Within r2SCAN, SrMg₂Si₂ (space group #164) (remark: without LO-TO splitting) is found to have a maximum zone-center phonon frequency (no LO-TO splitting) of 280 cm⁻¹.
HfZrGeSi (space group #123) was studied in r2SCAN (remark: without LO-TO splitting), where its maximum zone-center phonon frequency (no LO-TO splitting) equals 342 cm⁻¹.
Within PBEsol, antiperovskite Sr₃NSb (remark: without LO-TO splitting) is found to have a maximum zone-center phonon frequency (no LO-TO splitting) of 239 cm⁻¹.
Experiment gives SbIn (F-43m) a highest zone-centre phonon of 179.5 cm⁻¹ (300 K, THz-TDS and far-FTIR reflectivity). Within PBE, CsCl-type SbIn (remark: without LO-TO splitting) is found to have a maximum zone-center phonon frequency (no LO-TO splitting) of 76 cm⁻¹.
Within PBEsol, Ru₂GeHf (space group #123) (remark: without LO-TO splitting) is found to have a maximum zone-center phonon frequency (no LO-TO splitting) of 237 cm⁻¹.
YCuAs₂ (space group #129) was studied in PET-OMAD-S (machine-learned potential) (remark: without LO-TO splitting), where its maximum zone-center phonon frequency (no LO-TO splitting) equals 217 cm⁻¹.
Hf₂CuAl (space group #123) was studied in PBEsol (remark: without LO-TO splitting), where its maximum zone-center phonon frequency (no LO-TO splitting) equals 291 cm⁻¹.
Within PBEsol, hcp zirconium (at 4.5 GPa) (remark: without LO-TO splitting) is found to have a maximum zone-center phonon frequency (no LO-TO splitting) of 182 cm⁻¹.
Within LDA, fluorite-type platinum dialuminide (at 1.5 GPa) (remark: without LO-TO splitting) is found to have a maximum zone-center phonon frequency (no LO-TO splitting) of 308 cm⁻¹.
Within PET-OMat-S (machine-learned potential), IrCu (space group #187) (remark: without LO-TO splitting) is found to have a maximum zone-center phonon frequency (no LO-TO splitting) of 233 cm⁻¹.
LiPt5 (space group P6/mmm) was studied in r2SCAN (remark: without LO-TO splitting), where its maximum zone-center phonon frequency (no LO-TO splitting) equals 247 cm⁻¹.
Within LDA, TaO (space group Pm-3m) (remark: without LO-TO splitting) is found to have a maximum zone-center phonon frequency (no LO-TO splitting) of 549 cm⁻¹.
Within PBEsol, YAlN₂ (space group #156) (remark: without LO-TO splitting) is found to have a maximum zone-center phonon frequency (no LO-TO splitting) of 705 cm⁻¹.
Li3Sb (space group Fm-3m) (+5.4% shear strain between [001] and [110]) was studied in PBEsol (remark: without LO-TO splitting), where its maximum zone-center phonon frequency (no LO-TO splitting) equals 380 cm⁻¹.
CaZn₂As₂ (space group #164) was studied in PET-OMAD-S (machine-learned potential) (remark: without LO-TO splitting), where its maximum zone-center phonon frequency (no LO-TO splitting) equals 216 cm⁻¹.
AuGa₂ (space group #225) (at 5 GPa) was studied in PBEsol (remark: without LO-TO splitting), where its maximum zone-center phonon frequency (no LO-TO splitting) equals 168 cm⁻¹.